formula, space group, case, method, remark, result, observed
AgCuAl3, P3m1, "(11-20) surface, 6.3 Å film", PBEsol, -, calculated electronic band gap 0.00 eV, -
Sr6SnPbO2, #225, -, MACE-MPA-0 (machine-learned potential), -, bulk modulus B 46 GPa, -
α-quartz SiO2, P3221, "Ga substituting for Si, 1 in 9", LAK, -, net spin magnetisation per cell 1 μB; max. atomic spin moment m_s 0.217 μB, -
HfMn3Fe3SiGe5, #3, -, PBEsol, -, net magnetization 0.72 Bohr magnetons per atom, -
GaAlAsSb, #156, "(11-20) slab, 8.4 Å film", PBE, -, average nearest-neighbor distance ⟨d_NN⟩ 2.532 Å; slab thickness between the outermost nuclei 7.245 Å; shortest interatomic contact 2.425 Å, -
Mn2InB2, #65, "(100) slab, 8.6 Å film", PBE, doubtful, work function φ 4.32 eV, -
β-germanium(IV) nitride, #176, "(0001) slab, 6.2 Å film", PBE, -, calculated electronic band gap 1.17 eV, -
hcp Al, P63/mmc, "neutral Al vacancy, 48-atom cell", PBEsol, -, average outward movement of the atoms coordinating the defect site -0.044 Å; maximum host-atom displacement Δr_max 0.049 Å, -
VCoSi, Pnma, "(100) surface, 8.8 Å film", PBEsol, -, work function φ 4.92 eV, -
CdZnAl4O8, #8, -, PBEsol, -, unit-cell edge length a 17.51 Å; cell parameter along the b axis 3.085 Å; lattice constant c 5.368 Å, -
YLuN2, #123, -, WC, -, bulk modulus B 174 GPa, -
Ti3NbCN3, Cm, -, PBEsol, -, lowest Γ-point phonon frequency excluding acoustic modes (imaginary reported as negative) 182.4 cm^-1, -
HfC, -, "(001) film, about 14 Å thick, with Zr for the outermost Hf", PBEsol, -, average nearest-neighbor distance ⟨d_NN⟩ 2.272 Å; vertical distance between the top and bottom atoms 11.57 Å; separation between a replacement atom and the closest atom in the rest of the thin film 2.230 Å, -
HfTiBrCl7, #1, -, HSE06, -, calculated electronic band gap 3.44 eV, -
Mg2PBr, #160, -, AM05, -, calculated width of the largest electronic gap close to E_F 0.464 eV; calculated energy gap between occupied and unoccupied states 0.464 eV, -
3R-molybdenum(IV) sulfide, -, "2D form, 1 layer", PBE+D2, -, ionisation energy 5.91 eV, "MoS2 (2H monolayer, P63/mmc): ionisation energy 6.02 eV (monolayer, UPS)"
2H-SiC, P63mc, "(10-10) surface, 8.0 Å film, hydrogen-capped", PET-OMat-S (machine-learned potential), -, γ (relative to bulk and molecular H2) -0.154 J/m2, -
TiNbSi4, F222, "(110) surface, 4.1 Å film", r²SCAN+SOC, -, work function φ 4.07 eV, -
Al3As2Sb, I-4m2, "neutral As vacancy, 54-atom cell, from the pure elements", PBE, doubtful, E_form 3.76 eV, -
Y4PS3, #221, -, PBE, -, volume 21.5 Å^3/atom, -
P2-NaCoO2, P63/mmc, "(11-20) surface, 5.9 Å film", PET-OMat-S (machine-learned potential), -, surface energy σ 1.02 J/m2, -
chalcopyrite ZGP, -, "neutral antisite P on the Ge sublattice, 32-atom cell, from the pure elements", PET-OMat-S (machine-learned potential), -, E_form 0.89 eV, -
full-Heusler MnFe2Si, -, -, LDA, doubtful: it includes the strain energy of another functional's geometry, formation energy from the elements -0.42 eV atom⁻¹, -
InGa3SeS3, P3m1, "P substituting for Se, 1 in 4", PBE+D3(BJ), "doubtful: the moment doesn't fit the electron count, so bands are partly filled on this k-mesh", net spin magnetisation per cell 0.556 μB; max. atomic spin moment m_s 0.070 μB, -